| Crystal | Space group | System | Theory | Remark | Result | lab value |
|---|---|---|---|---|---|---|
| RuCo3Cu2 | Pmmm | - | MACE-MPA-0 (machine-learned potential) | - | shear modulus (Hill average) 77.09 GPa; Young's modulus (Hill average) 204.4 GPa; Poisson's ratio (Hill average) 0.326; longitudinal speed of sound in a polycrystal 5.622 km/s; transverse speed of sound in a polycrystal 2.856 km/s; elastic Debye temperature 417.9 K | - |
| Ca2YInSe5 (calcium yttrium indium selenide) | Cmc21 | - | MACE-MPA-0 (machine-learned potential) | - | shear modulus (Hill average) 17.59 GPa; Young's modulus (Hill average) 45.47 GPa; Poisson's ratio (Hill average) 0.292; longitudinal speed of sound in a polycrystal 3.568 km/s; transverse speed of sound in a polycrystal 1.934 km/s; elastic Debye temperature 215.2 K | - |
| TlGa3AlSb5 | R3m | - | PET-MAD-S 1.6+D3(BJ) (machine-learned potential) | - | shear modulus (Hill average) 24.19 GPa; Young's modulus (Hill average) 62.12 GPa; elastic constant C11 83.71 GPa; elastic constant C12 30.75 GPa; elastic constant C13 26.57 GPa; elastic constant C33 96.18 GPa | - |
| Ta3Ti2V2C7 (tantalum titanium vanadium carbide) | R-3m | - | PET-MAD-S 1.6 (machine-learned potential) | - | shear modulus (Hill average) 160.1 GPa; Young's modulus (Hill average) 391.3 GPa; elastic constant C11 442.2 GPa; elastic constant C12 116.7 GPa; elastic constant C13 154.7 GPa; elastic constant C33 376.2 GPa | - |
| ZnZrO3 | R3c | - | rigid-ion Morse (force field) | - | shear modulus (Hill average) 98.89 GPa; Young's modulus (Hill average) 250.8 GPa; elastic constant C11 309.0 GPa; elastic constant C12 114.4 GPa; elastic constant C13 123.4 GPa; elastic constant C33 283.8 GPa | - |
| HfTiC2 (hafnium titanium carbide) | P4/mmm | - | PET-MAD-S 1.6 (machine-learned potential) | - | shear modulus (Hill average) 176.5 GPa; Young's modulus (Hill average) 418.7 GPa; elastic constant C11 457.4 GPa; elastic constant C12 127.4 GPa; elastic constant C13 84.87 GPa; elastic constant C33 489.9 GPa | - |
| Th5Sn3 intermetallic | P63/mcm | - | SevenNet-l3i5 (machine-learned potential) | - | shear modulus (Hill average) 17.86 GPa; Young's modulus (Hill average) 49.12 GPa; elastic constant C11 100.6 GPa; elastic constant C12 62.83 GPa; elastic constant C13 43.63 GPa; elastic constant C33 94.46 GPa | - |
| K2ClBr | P4/mmm | same cell size and shape as Tl2ClBr | MACE-MPA-0 (machine-learned potential) | - | shear modulus (Hill average) 4.77 GPa; Young's modulus (Hill average) 12.62 GPa; elastic constant C11 37.44 GPa; elastic constant C12 -1.52 GPa; elastic constant C13 -0.86 GPa; elastic constant C33 38.26 GPa | - |
| InSn2N | P63/mmc | - | PET-OMAD-S (machine-learned potential) | - | shear modulus (Hill average) 17.03 GPa; Young's modulus (Hill average) 46.53 GPa; elastic constant C11 98.30 GPa; elastic constant C12 53.11 GPa; elastic constant C13 36.29 GPa; elastic constant C33 79.84 GPa | - |
| SnCl4 (tin chloride) | P-43m | - | DFT (LDA) | - | shear modulus (Hill average) 6.69 GPa; Young's modulus (Hill average) 17.10 GPa; elastic constant C11 18.63 GPa; elastic constant C12 9.85 GPa; elastic constant C44 8.88 GPa | - |
| WMoO6 (tungsten molybdenum oxide) | P4/mmm | - | MACE-MPA-0 (machine-learned potential) | - | shear modulus (Hill average) 111.2 GPa; Young's modulus (Hill average) 281.6 GPa; elastic constant C11 518.8 GPa; elastic constant C12 42.55 GPa; elastic constant C13 40.72 GPa; elastic constant C33 518.6 GPa | - |
| TiSiO4 | P-421m | - | rigid-ion Morse (force field) | - | shear modulus (Hill average) 137.6 GPa; Young's modulus (Hill average) 350.6 GPa; elastic constant C11 397.5 GPa; elastic constant C12 145.0 GPa; elastic constant C13 186.2 GPa; elastic constant C33 533.3 GPa | - |
| MnZnOS | P3m1 | - | SevenNet-l3i5 (machine-learned potential) | - | shear modulus (Hill average) 18.28 GPa; Young's modulus (Hill average) 50.77 GPa; elastic constant C11 125.7 GPa; elastic constant C12 80.41 GPa; elastic constant C13 51.74 GPa; elastic constant C33 90.21 GPa | - |
| In3GaTe2Se2 | P3m1 | - | PET-OMAD-S+D3(BJ) (machine-learned potential) | - | shear modulus (Hill average) 16.20 GPa; Young's modulus (Hill average) 41.89 GPa; elastic constant C11 63.81 GPa; elastic constant C12 26.21 GPa; elastic constant C13 19.13 GPa; elastic constant C33 50.44 GPa | - |
| Li2ZrWO6 (lithium zirconium tungsten oxide) | P4/m | - | DFT (PBEsol) | - | shear modulus (Hill average) 84.84 GPa; Young's modulus (Hill average) 212.4 GPa; elastic constant C11 215.6 GPa; elastic constant C12 110.6 GPa; elastic constant C13 49.14 GPa | - |
| WCrO6 (tungsten chromium oxide) | P21 | - | PET-OMat-S (machine-learned potential) | - | shear modulus (Hill average) 51.53 GPa; Young's modulus (Hill average) 127.4 GPa; Poisson's ratio (Hill average) 0.236; longitudinal speed of sound in a polycrystal 5.397 km/s; transverse speed of sound in a polycrystal 3.172 km/s; elastic Debye temperature 440.2 K | - |
| Zn5S2Se2Te | R3m | - | Stillinger-Weber (force field) | - | shear modulus (Hill average) 35.12 GPa; Young's modulus (Hill average) 93.00 GPa; elastic constant C11 152.8 GPa; elastic constant C12 74.78 GPa; elastic constant C13 55.95 GPa; elastic constant C33 123.7 GPa | - |
| RbAgS | P4/nmm | - | PET-MAD-S 1.6 (machine-learned potential) | - | shear modulus (Hill average) 14.00 GPa; Young's modulus (Hill average) 36.19 GPa; elastic constant C11 51.18 GPa; elastic constant C12 15.41 GPa; elastic constant C13 21.43 GPa; elastic constant C33 42.51 GPa | - |
| Hf2S3Se | P3m1 | - | MACE-MPA-0+D3(BJ) (machine-learned potential) | - | shear modulus (Hill average) 25.00 GPa; Young's modulus (Hill average) 62.09 GPa; elastic constant C11 141.1 GPa; elastic constant C12 26.56 GPa; elastic constant C13 8.18 GPa; elastic constant C33 47.35 GPa | - |
| Ge3C | P3m1 | - | GFN1-xTB (tight binding) | - | shear modulus (Hill average) 30.81 GPa; Young's modulus (Hill average) 83.40 GPa; elastic constant C11 128.3 GPa; elastic constant C12 83.04 GPa; elastic constant C13 57.22 GPa; elastic constant C33 208.6 GPa | - |
| cubic GeTe | Fm-3m | - | DFT (PBEsol) | - | shear modulus (Hill average) 47.51 GPa; Young's modulus (Hill average) 111.8 GPa; energy relative to the R3m structure 7.58 meV/atom | GeTe (R3m): shear modulus 23.4 GPa (ultrasonic pulse-echo time of flight); GeTe (rhombohedral, R3m): Young's modulus 58.5 GPa (ceramic, 300 K, derived from ultrasonic sound velocities) |
| NaSbF6 | Fm-3m | - | PET-OMAD-S (machine-learned potential) | - | shear modulus (Hill average) 8.98 GPa; Young's modulus (Hill average) 23.47 GPa; elastic constant C11 50.42 GPa; elastic constant C12 5.17 GPa; elastic constant C44 4.28 GPa; Poisson's ratio (Hill average) 0.307 | - |
| SnAl7 intermetallic | P4/mmm | - | PET-OMAD-S (machine-learned potential) | - | shear modulus (Hill average) 20.03 GPa; Young's modulus (Hill average) 54.90 GPa; elastic constant C11 92.41 GPa; elastic constant C12 53.51 GPa; elastic constant C13 61.89 GPa; elastic constant C33 98.66 GPa | - |
| Hg3S2Se | P3m1 | - | DFT (PBE) | doubtful | shear modulus (Hill average) 13.87 GPa; Young's modulus (Hill average) 37.88 GPa; elastic constant C11 70.24 GPa; elastic constant C12 38.42 GPa; elastic constant C13 31.99 GPa; elastic constant C33 78.90 GPa | - |
| Sr2TaSnO6 (strontium tantalum tin oxide) | P4/mmm | - | MACE-MPA-0 (machine-learned potential) | - | shear modulus (Hill average) 68.88 GPa; Young's modulus (Hill average) 165.5 GPa; elastic constant C11 235.1 GPa; elastic constant C12 39.90 GPa; elastic constant C13 27.95 GPa; elastic constant C33 178.6 GPa | - |
| Ga4AsSb3 | P-43m | - | DFT (r2SCAN) | - | shear modulus (Hill average) 36.77 GPa; Young's modulus (Hill average) 90.78 GPa; elastic constant C11 91.94 GPa; elastic constant C12 39.41 GPa; elastic constant C44 46.08 GPa | - |
| PbRu3O8 (lead ruthenium oxide) | Cmmm | - | GFN1-xTB (tight binding) | - | shear modulus (Hill average) 36.86 GPa; Young's modulus (Hill average) 96.50 GPa | - |
| HgCd3S2Te2 | P3m1 | - | Stillinger-Weber (force field) | - | shear modulus (Hill average) 23.59 GPa; Young's modulus (Hill average) 60.88 GPa; elastic constant C11 76.18 GPa; elastic constant C12 31.46 GPa; elastic constant C13 32.31 GPa; elastic constant C33 92.91 GPa | - |
| RuCoPtSi6 | I4mm | - | MACE-MPA-0 (machine-learned potential) | - | shear modulus (Hill average) 24.83 GPa; Young's modulus (Hill average) 70.72 GPa; elastic constant C11 186.1 GPa; elastic constant C12 117.6 GPa; elastic constant C13 158.0 GPa; elastic constant C33 203.5 GPa | - |
| BiSbI | Cm | - | PET-OMAD-S+D3(BJ) (machine-learned potential) | doubtful: the cell is unstable against strain in DFT | shear modulus (Hill average) 15.72 GPa; Young's modulus (Hill average) 40.91 GPa | - |
| Sc4InN5 (scandium indium nitride) | C2/m | - | PET-MAD-S 1.6 (machine-learned potential) | - | shear modulus (Hill average) 140.1 GPa; Young's modulus (Hill average) 337.1 GPa | - |
| PbRu2SnO6 (lead ruthenium tin oxide) | P4/mmm | - | MACE-MPA-0 (machine-learned potential) | - | shear modulus (Hill average) 46.66 GPa; Young's modulus (Hill average) 128.4 GPa; elastic constant C11 225.8 GPa; elastic constant C12 146.0 GPa; elastic constant C13 145.4 GPa; elastic constant C33 228.8 GPa | - |